Calculated properties

Calculations on ZnCaBaAs2 (Cmc21) with mBEEF (remark: doubtful: it includes the strain energy of another functional's geometry) yield a formation energy of -1.12 eV per atom.
Calculations on potassium hexafluororhodate(IV) (P-3m1) with OFR2 (remark: doubtful: it includes the strain energy of another functional's geometry) yield a formation energy of -2.25 eV per atom.
With r2SCAN, we obtain for Ta5Se4 (I4/m) a formation energy of -0.54 eV per atom.
Calculations on AlPtO4 (Pmmm) with PBEsol yield a formation energy of -1.50 eV per atom.
Calculations on CsCl-type ZnSc with LDA (remark: doubtful: it includes the strain energy of another functional's geometry) yield a formation energy of -0.31 eV per atom. In the lab, it shows a formation enthalpy of -83 kJ/mol (298 K, high-temperature direct synthesis calorimetry).
Calculations on a sheet of In2Te3 (P1) (1 layer) with r²SCAN+D3(BJ) yield a formation energy of -0.33 eV per atom.
Calculations on CdMg2CaTe3Se (Immm) with HSE06 yield a formation energy of -1.08 eV per atom.
Calculations on In2Pt5 (Cccm) with HSE06 (remark: doubtful: it includes the strain energy of another functional's geometry) yield a formation energy of -0.50 eV per atom.
With MACE-MPA-0 (machine-learned potential), we obtain for Mo4As3P (Pm) a formation energy of -0.34 eV per atom.
With vdW-DF-C09, we obtain for Mg2Pd5Ag3Au2 (Cm) (remark: doubtful: it includes the strain energy of another functional's geometry) a formation energy of -0.31 eV per atom.
Calculations on HfTiRh2Si2 (Pmn21) with r²SCAN+SOC yield a formation energy of -1.07 eV per atom.
With PBEsol, we obtain for Ag2GeSbS4 (Pmn21) a formation energy of -0.16 eV per atom.
Calculations on Ru3Nb2TaGeSi2 (Amm2) with N12 yield a formation energy of -0.71 eV per atom.
Calculations on Ti2Hf3N5 (I4/mmm) with r²SCAN+SOC yield a formation energy of -1.89 eV per atom.
Calculations on MgCdZnSe3 (P63mc) with r²SCAN+D3(BJ) yield a formation energy of -0.98 eV per atom.
Calculations on Zn4LaBa (P6/mmm) with r2SCAN yield a formation energy of -0.32 eV per atom.